As measured, PuSe (Fm-3m) has a volume of 24.05 Å³/atom (diffraction). At the r²SCAN level, rhombohedral PuSe (plutonium selenide) [R-3m] shows a mean atomic volume of 25.5 Å³/atom.